Computed values

Crystal & Space group & System & Method & Remark & Result & experiment \\
\hline
Cd2Mg2Sr & No. 139 & - & HISS & - & volume 28.1 Å³ per atom & - \\
CeCu2Sn2 & I4/mmm & - & HSE & - & volume 21.5 Å³ per atom & - \\
Al9Y3N2 & P-3m1 & on the lattice of Al9In3N2 & MS-B86bl & - & density of states within about 0.4 eV of the Fermi level 0.426 states/eV per atom & - \\
IrLa2Ba & No. 166 & - & PET-OMat-S (machine-learned potential) & without LO-TO splitting & highest zone-center phonon 133 cm⁻¹ & - \\
Pt2Al3 & P-3m1 & +1% uniaxial strain along [11-20] & PET-MAD-S 1.6 (machine-learned potential) & - & volume 16.1 Å³ per atom & - \\
Na3Ba3Sb2Bi & No. 189 & - & r²SCAN & - & hole mass (harmonic mean over directions) 0.274 m_e; shear modulus (Hill average) 19.55 GPa; Young's modulus (Hill average) 47.44 GPa; elastic constant C11 47.44 GPa; elastic constant C12 13.77 GPa & - \\
GaInZnSe3Te & No. 1 & +1.2% uniaxial deformation along [100] & r²SCAN & - & hole mass (harmonic mean over directions) 0.333 m_e; energy relative to the unstrained cell 0.353 meV/atom; uniaxial stress, positive in tension 0.398 GPa & - \\
ordered PbS0.5Te0.5 & No. 166 & R-3m atomic arrangement with 38% mixed pairs & r²SCAN & - & formation energy -0.57 eV per atom & - \\
Hf4SnSSe9 & Cm & - & rev-vdW-DF2 & - & volume 25.0 Å³ per atom & - \\
Co7Mn6 & No. 166 & - & MEAM (force field) & - & shear modulus (Hill average) 57.92 GPa; Young's modulus (Hill average) 155.9 GPa; elastic constant C11 269.1 GPa; elastic constant C12 134.4 GPa; elastic constant C13 110.7 GPa; elastic constant C33 270.6 GPa & - \\
NiRh2 & No. 164 & - & PET-OMat-S (machine-learned potential) & without LO-TO splitting & highest zone-center phonon 252 cm⁻¹ & - \\
GaAlCu2Y & No. 107 & - & r²SCAN & - & formation energy -0.44 eV per atom & - \\
GeH4 & C2/c & - & r²SCAN & - & theoretical band gap 1.47 eV & - \\
GeSe & No. 51 & in the unit cell of GeS & r2SCAN+rVV10 & - & density of states within about 0.2 eV of the Fermi level 0.073 states/eV per atom & - \\
NiMo2 & No. 140 & (001) in-plane biaxial strain of -1.6% & PET-OMAD-S (machine-learned potential) & - & volume 13.6 Å³ per atom & - \\
Nb2WV2 & No. 166 & in the unit cell of V2WMn2 & r²SCAN & - & density of states within about 0.2 eV of the Fermi level 0.903 states/eV per atom; shear modulus (Hill average) 66.37 GPa; Young's modulus (Hill average) 189.4 GPa; elastic constant C11 515.0 GPa; elastic constant C12 386.5 GPa; elastic constant C13 393.4 GPa & - \\
WSe3 & No. 12 & - & GGA-PBEsol & - & density 7.764 g/cm³; mean distance to the nearest neighbour 2.456 Å; lattice constant a 9.195 Å; lattice constant b 8.708 Å; lattice constant c 9.102 Å; β of the conventional cell 98.94 ° & - \\
Bi2U & No. 62 & - & MACE-MPA-0 (machine-learned potential) & without LO-TO splitting & highest zone-center phonon 120 cm⁻¹ & - \\
Ag3PS4 & No. 31 & strained +6.75% in shear between [001] and [010] & B3LYP & - & theoretical smallest direct gap 2.590 eV & unstrained Ag3PS4 (Pmn21): band gap = 2.43 eV (powder, diffuse reflectance) \\
PtMo2VTe8 & No. 10 & - & HSE & doubtful & magnetic moment 0.16 μB per atom & - \\
Cu2Lu2S5 & No. 84 & - & r²SCAN & - & volume 19.4 Å³ per atom & - \\
CV2 & No. 164 & - & HISS & - & theoretical band gap 0.00 eV & VC0.5 (alloy, orthorhombic, Pbcn): band gap = 0 eV (a metal, no gap) \\
BiUTe & No. 129 & under biaxial strain of +3% in the (001) plane, other dimensions fixed & PBEsol+SOC & - & theoretical band gap 0.00 eV & - \\
Pd7Pt5 & No. 8 & - & vdW-DF3-opt2 & - & density of states within about 0.4 eV of the Fermi level 1.609 states/eV per atom & - \\